First-principles data

Crystal; Symmetry; Case; Functional; Remark; Result; experiment
Pb2Si6C7Ge; P3m1, no. 156; (0001) plane strained biaxially by -1.2%; rev-vdW-DF2; -; "cell length a 3.180 angstrom; unit-cell edge length c 24.76 angstrom; density 5.664 g/cc; average distance from each atom to its closest neighbor 1.984 angstrom; shortest C–neighbor distance in the first coordination shell 1.843 angstrom; largest C–ligand distance in the first coordination shell 2.324 angstrom"; -
GaN5O14; I-4; +1.5% biaxial strain in the (001) plane; rev-vdW-DF2; doubtful; reciprocal of the direction-averaged inverse hole effective mass 8.866 mₑ; -
YCu6Al6; Immm, no. 71; -; PBE; -; formation energy from the elements -0.36 eV per atom; -
ordered MoSe1.5Te0.5; P3m1, no. 156; (0001) plane strained biaxially by -2.25%; GW (G0W0@PBE); -; computed lowest direct band-gap energy E_dir 1.480 eV; MoSe1.5Te0.5 (alloy, P63/mmc): optical gap = 1.42 eV (1 layer, photoluminescence peak)
HfSiO4; Cmmm; -1.5% uniaxial strain along [001]; PBE; without LO-TO splitting; highest-frequency Γ mode without LO–TO splitting 835 1/cm; unstrained HfSiO4 (I41/amd): highest zone-centre phonon = 1018 cm⁻¹ (Raman spectroscopy)
CaMnSi; P4/nmm, no. 129; [001] axis strained uniaxially by +1.5%; PBE; -; "cell length a 3.932 angstrom; unit-cell edge length c 7.856 angstrom; density 3.366 g/cc; average distance from each atom to its closest neighbor 2.601 angstrom; shortest Mn–neighbor distance in the first coordination shell 2.393 angstrom; largest Mn–ligand distance in the first coordination shell 2.393 angstrom"; unstrained CaMnSi (P4/nmm): a = 4.181, c = 7.143 Å (diffraction)
CuBiOTe; P4/nmm, no. 129; (100) plane strained biaxially by -1%; PBEsol; -; "mean density of states in a window of roughly ±0.2 eV centred on EF 0.073 states/eV per atom; energy relative to the unstrained structure 1.610 meV per atom; average in-plane stress (σxx + σyy)/2 (tensile > 0) -1.271 GPa"; -
CuNiNbO4; P4_122, no. 91; -; r2SCAN; -; magnetic moment per atom 0.28 Bohr magnetons per atom; -
LiC; Immm, no. 71; [001] axis strained uniaxially by +1.5%; PBE; -; computed lowest direct band-gap energy E_dir 3.519 eV; -
PbO; Cmce; -; HSE06@PBE; -; computed lowest direct band-gap energy E_dir 2.637 eV; PbO (P4/nmm): smallest direct gap = 2.84 eV (300 K, optical absorption)
TiSnS4; P2/m, no. 10; -; PBE+D3(BJ); -; mean density of states in a window of roughly ±0.2 eV centred on EF 0.162 states/eV per atom; -
AlB5N6; P-62m, no. 189; -; revTPSS; doubtful; electron effective mass m* 1.01 mₑ; -
CaMg2Bi2; P-3m1, no. 164; [1-100] axis strained uniaxially by +1%; r2SCAN0; -; computed lowest direct band-gap energy E_dir 2.026 eV; -
rutile SnO2; P4_2/mnm, no. 136; -; PBEsol; -; reciprocal of the direction-averaged inverse hole effective mass 1.428 mₑ; -
pyrite-type MgF2; -; -; PBEsol; doubtful; reciprocal of the direction-averaged inverse hole effective mass 3.030 mₑ; -
ordered Ge0.5Si0.5O2; I4_1md, no. 109; [110] axis strained uniaxially by +0.5%; rigid-ion Morse (force field); -; "energy relative to the unstrained structure 0.236 meV per atom; uniaxial stress (tension positive) 1.649 GPa"; -